[HSE06] Tl2Te (space group P-3m1, No. 164) (remark: doubtful: two programs disagree under PBEsol): length of lattice vector a = 4.813 Å
[r2SCAN+D3(BJ)] Bi3AsS2Te4 (space group R3m): electron band mass = 0.22 m₀
[r2SCAN+rVV10] α-PbO2-type SnO2 (space group Pbcn, No. 60): calculated minimum vertical band gap = 2.097 eV; vs expt.: SnO2 (Pbcn): band gap 3.74 eV (film, optical transmission)
[r²SCAN] FePd (space group R-3m): net magnetization = 1.7 Bohr magnetons per atom; vs expt.: Fe0.5Pd0.5 (alloy, Fm-3m): saturation moment per atom 1.586 μB
[optPBE-vdW] WPtNi2Ge2 (space group P4mm): mean density of states in a window of roughly ±0.2 eV centred on E_F = 0.687 states/eV per atom
[PBEsol] La2GaAl2Sn (space group Imm2, No. 44): volume per atom = 25 A^3/atom
[HSE06] Ta2AlC (space group P6_3/mmc, No. 194), under 15 GPa pressure: mean density of states in a window of roughly ±0.2 eV centred on E_F = 0.242 states/eV per atom
[Stillinger-Weber (force field)] Cd5ZnS3Se3 (space group P3m1, No. 156): volume per atom = 25 A^3/atom
[r²SCAN] GaAlSb2 (space group Cm): average nearest-neighbor distance at the 4-coordinate Sb site = 2.668 Å
[r²SCAN] InGa6N7 (space group R3m, No. 160), uniaxial [1-100] strain of -1.5%, laterally clamped: calculated energy band gap = 1.0 eV
[PBEsol] Mg3S2Se (space group R3m): Debye temperature (elastic) = 299.8 K
[PET-OMat-S (machine-learned potential)] V5W3Pd4 (space group Imm2, No. 44): lowest zone-centre optic mode frequency (negative when imaginary) = 59.32 1/cm
[rVV10] PbFe4As10O22 (space group P-1), -1% biaxial strain in the (001) plane (remark: not the ground state): maximum spin magnetic moment on a single atom = 3.920 μB, strain energy = 0.599 meV per atom, mean in-plane normal stress in the tension-positive convention = -0.630 GPa
[r²SCAN] Nb3Mo2Cu2 (space group R3m, No. 160), under 1.5 GPa pressure (remark: doubtful: the average over energy may be far from the value at the Fermi level itself, and can even change the other way): mean density of states in a window of roughly ±0.2 eV centred on E_F = 1.034 states/eV per atom
[r2SCAN+rVV10] CoAsO4 (space group Pnc2, No. 30) (remark: doubtful: two programs disagree under rev-vdW-DF2): harmonic average of the effective mass of holes over crystal directions = 2.760 m₀, energy per atom referenced to the P2/m structure = -38.54 meV per atom
[PBEsol] HgZn3Se3Te (space group P3m1, No. 156): lowest zone-centre optic mode frequency (negative when imaginary) = 19.47 1/cm
[HSE06] Ga2Al3P5 (space group Cm), -0.75% uniaxial strain along [100]: calculated energy band gap = 2.2 eV
[rVV10] C12H4F4Cl2O2 (space group P-1, No. 2), under 4 GPa pressure: volume per atom = 10 A^3/atom
[PBEsol+D3(BJ)] rock-salt KH: calculated minimum vertical band gap = 3.240 eV
[optB88-vdW] CaScSb2 (space group I4/mmm) (remark: doubtful: it includes the strain energy of another functional's geometry): formation energy from the elements = -0.8 eV/atom
[r²SCAN] wurtzite AlSb (space group P63mc): volume per atom = 30 A^3/atom; vs expt.: AlSb (F-43m): volume 28.86 Å³/atom (diffraction)
[PET-MAD-S 1.6 (machine-learned potential)] Sr2Mg3GaSn4 (space group P-4m2): volume per atom = 28 A^3/atom
[LDA] Cr2ZrTiN4 (space group C2/m, No. 12), ferromagnetic alignment: mean density of states in a window of roughly ±0.4 eV centred on E_F = 0.438 states/eV per atom, spin polarization ratio near the Fermi energy = 1.63 %, maximum spin magnetic moment on a single atom = 1.763 μB
[MS-PBEl] TiZrVTe6 (space group Cm, No. 8): calculated energy band gap = 0.0 eV
[PET-OMAD-S+D3(BJ) (machine-learned potential)] C12H12CrO6 (space group R3) (remark: without LO-TO splitting): maximum zone-center phonon frequency (no LO-TO splitting) = 3096 1/cm
[PET-OMat-S (machine-learned potential)] CeFe3B2 (space group P6/mmm, No. 191): bulk modulus B = 198 GPa
[LDA] Na2TaVS4 (space group P-6): calculated energy band gap = 0.4 eV
[PBEsol] Ir5CoAl4 (space group P4/mmm, No. 123), (001) biaxial strain, ε_∥ = +1%, ε_⊥ = 0: mean density of states in a window of roughly ±0.2 eV centred on E_F = 0.545 states/eV per atom, spin polarization ratio near the Fermi energy = -58.53 %, maximum spin magnetic moment on a single atom = 1.982 μB, magnetocrystalline anisotropy energy E_MCA (positive favors an easy axis) = 0.324 meV per atom, E_MCA/V (easy axis positive) = 3.844 MJ/m³, orbital moment m_orb of the most strongly magnetic element = 0.026 μB
[r2SCAN+SOC] EuMgAl3 (space group I-4m2): net magnetization = 1.4 Bohr magnetons per atom
[PBEsol] Sc2Ru4GaZn (space group P4/mmm, No. 123): formation energy from the elements = -0.3 eV/atom
[HSE06] SrAg2Se2 (space group C2/c, No. 15) (remark: doubtful: it includes the strain energy of another functional's geometry): formation energy from the elements = -0.9 eV/atom
[HSE06] BaYMn4P4 (space group P4/mmm, No. 123), under 1.5 GPa pressure (remark: doubtful): volume per atom = 19 A^3/atom